Calculated properties

Cu₂SiS₃ (100) surface in Cmc2₁, 5.4 Å thick layer by hybrid DFT (HSE06) -> computed band gap Eg 2.72 eV [experimental value: bulk Cu2SiS3 (Cc): band gap 2.56 eV (powder)]
SrCa₂Au₃ in P4/mmm by MS-B86bl -> density of states within about 0.2 eV of the Fermi energy 0.658 states/eV per atom
La₂Rh₂In (100) surface in P4/mbm, 11.4 Å thick layer by DFT (LDA) -> work function 2.80 eV
MgSc₂B₆ in P6/mmm by PET-OMat-S (machine-learned potential) -> V/N 9.9 Å^3/atom
Fe₂CoPt₉ in P4/mmm, neutral Co vacancy defect (Vac(Co)), cell size N_atoms = 48 by DFT (PBEsol) (remark: not the ground state) -> density of states within about 0.4 eV of the Fermi energy 1.095 states/eV per atom, degree of spin polarisation around EF -33.15 %, highest spin moment of any atom 3.260 Bohr magnetons
GdPdSn in P-62m by PET-OMat-S (machine-learned potential) -> E_f -0.92 eV per atom
CaNi₄AsP₂ in P4/mmm, neutral P vacancy defect (Vac(P)), 32-atom cell, μi = μi(pure element) by DFT (PBEsol) -> formation enthalpy 3.06 eV
HgSnS (112̄0) surface in P3m1, 3.9 Å thick layer by HSE06+BSE -> binding energy of the first direct exciton 0.675 eV, lowest optically allowed excitonic transition energy 1.264 eV
Ga5Al3P5As3 in Pm, neutral Ga-on-As antisite (site 1 of 3), 32-atom cell by CAM-B3LYP (remark: doubtful: the moment doesn't fit the electron count, so bands are partly filled on this k-mesh) -> computed largest spacing between adjacent energy levels near the Fermi level 0.265 eV, computed HOMO-LUMO energy gap ΔEHL 0.000 eV, total spin magnetic moment of the cell 1 Bohr magnetons, highest spin moment of any atom 0.146 Bohr magnetons
L12 MnPt3 in Pm-3m by PBEsol+DMFT -> long-time d-shell moment in the paramagnet (maximum over sites) 3.903 Bohr magnetons, largest equal-time local magnetic moment of any d shell 4.018 Bohr magnetons
MoO3-II in P21/m, Ge substituting for Mo, 1 in 8 by hybrid DFT (HSE06) (remark: doubtful: it includes the strain energy of another functional's geometry) -> substitution energy E_sub 5.87 eV
Ti₆CoSe₂ in P31m by PBEsol+DMFT -> long-time d-shell moment in the paramagnet (maximum over sites) 0.161 Bohr magnetons, largest equal-time local magnetic moment of any d shell 1.651 Bohr magnetons
Ag₈Sn₃ (100) surface in C2/m, 13.6 Å thick layer by optB88-vdW -> work function 4.43 eV
BaRhPt₂Ga₄ in R3̄m by MACE-MPA-0 (machine-learned potential) -> lowest Γ-point phonon frequency excluding acoustic modes (imaginary reported as negative) 53.10 cm^-1
Ag2ClI in I-42d by hybrid DFT (HSE06) -> computed band gap Eg 2.48 eV
Cu2CdGeSe2Te2 in P1 by PET-MAD-S 1.6 (machine-learned potential) -> V/N 25.8 Å^3/atom
Ti₂Ru₃RhAl₂ in Pmm2, neutral Ru vacancy defect (Vac(Ru)) (next to 2 Al and 6 Ti), cell size N_atoms = 32 by DFT (r2SCAN) -> density of states within about 0.4 eV of the Fermi energy 0.379 states/eV per atom
IrNi3B2, (100) film, about 11 Å thick ({111} on the underlying cubic axes) by EV93 -> density of states within about 0.2 eV of the Fermi energy 0.522 states/eV per atom
Sc₂InS₄ in I4₁/amd by DFT (LDA) -> density of states within about 0.4 eV of the Fermi energy 0.384 states/eV per atom
CsRbBr₂F₂ in Cmcm by PET-MAD-S 1.6 (machine-learned potential) -> V/N 29.0 Å^3/atom
BaTeI (010) surface in Immm, 9.7 Å thick layer by hybrid DFT (HSE06) -> computed band gap Eg 2.00 eV
Sr₃Ca₃Sn₂Si in P6̄2c by GAM -> V/N 35.3 Å^3/atom
Ga₃AlAs₂Sb₂ (010) surface in Cm, 10.5 Å thick layer by BEEF-vdW -> ionisation energy 4.98 eV
ScInCrWO₈ in P3m1 by vdW-DF-cx (remark: doubtful) -> conduction-band effective mass 2.15 m0
iron(III) arsenate (FeAsO₄) in P1̄ by DFT (PBEsol) -> highest spin moment of any atom 3.727 Bohr magnetons [experimental value: FeAsO4 (P21/c): ordered moment 4.01 μB (for Fe, 4.2 K, time-of-flight neutron powder diffraction)]
Mg₄Au₅Al in P4/mmm by DFT (r2SCAN) -> length of lattice vector a 3.249 Å, length of lattice vector c 16.28 Å, ρ 10.71 g cm⁻³, mean NN distance 2.797 Å, minimum nearest-neighbour distance 2.737 Å
KLiCu₂Cl₄ in I222 by MACE-MPA-0+D3(BJ) (machine-learned potential) -> E_f -1.29 eV per atom
Mg₂Ga in P6̄2m, Sn-on-Mg substitution (Sn(Mg)) (13-fold site), substituted fraction x = 1/18 by DFT (r2SCAN) -> length of lattice vector a 7.773 Å, length of lattice vector c 3.419 Å, average of the 13 shortest interatomic distances from the doping site 3.162 Å, change in cell volume per atom 1.307 %
TiOsRuSi in F4̄3m by hybrid DFT (HSE06) -> E_f -1.05 eV per atom
Ir4Co in I4/m, (110) surface, 12.6 Å film by HSE12s (remark: doubtful: it includes the strain energy of another functional's geometry) -> surface energy per unit area 3.34 J/m²
Mo3RuCo2Si3 in P3m1, (11-20) surface, 3.9 Å film by DFT (PBEsol) -> density of states within about 0.2 eV of the Fermi energy 0.991 states/eV per atom
V₅Mo₂, thin film exposing the (100) face, approximately 9 Å thick, {332} in cubic notation by DFT (PBEsol) -> work function 3.89 eV